Calculated properties

As2PS6 (P-31m, no. 162) / LDA / density of states within about 0.4 eV of the Fermi level 0.294 states/eV per atom
Ti4VAl2C3 (R-3m, no. 166), B substitutional on C (next to 3 Ti and 3 V), 1 of 12 replaced / r²SCAN / density of states within about 0.4 eV of the Fermi level 0.364 states/eV per atom
UFe4Al8 (C2/m, no. 12) / r²SCAN / density of states within about 0.4 eV of the Fermi level 0.608 states/eV per atom / spin polarisation near the Fermi level -12.30 % / largest spin moment on one atom 1.939 μB [measured: UFe4Al8 (I4/mmm): ordered moment 1.08 μB (single crystal, for Fe, 4.2 K, single-crystal neutron diffraction)]
Zn2Al7 (P-31m, no. 162), Cd substitutional on Zn, 1 of 6 replaced / rMS-RPBEl (remark: doubtful) / density of states within about 0.4 eV of the Fermi level 0.333 states/eV per atom
Ti6Zn5CoN2 (Imma, no. 74), distant dopant pair / vdW-DF3-opt2 / density of states within about 0.4 eV of the Fermi level 0.775 states/eV per atom
Pt3Ag3Te8 (R-3m, no. 166), neutral Te on the Ag site (6-fold site), 28-site supercell / HSE06 / density of states within about 0.4 eV of the Fermi level 0.356 states/eV per atom
Sr5Ca (P-62m) / HSE06 / density of states within about 0.4 eV of the Fermi level 1.228 states/eV per atom
HfTaGe (Pnma, no. 62) / LDA / density of states within about 0.4 eV of the Fermi level 0.503 states/eV per atom
YPd6Ga4 (P-6m2), Zn substituting for Ga (9-fold site), 1 in 12 / r²SCAN / density of states within about 0.4 eV of the Fermi level 0.384 states/eV per atom
Pt6Cu5As (Immm, no. 71) / PBEsol / density of states within about 0.4 eV of the Fermi level 0.480 states/eV per atom
SrPdZnGa (R3m), neutral Pd-on-Ga antisite, 32-atom cell / r²SCAN / density of states within about 0.4 eV of the Fermi level 0.436 states/eV per atom
CuCr2Te4 (I41/amd, no. 141), Bi substitutional on Cu, 1 of 4 replaced / optB86b-vdW / density of states within about 0.4 eV of the Fermi level 0.354 states/eV per atom / spin polarisation near the Fermi level 47.27 % / net spin moment of the cell 22.46 μB / largest spin moment on one atom 3.075 μB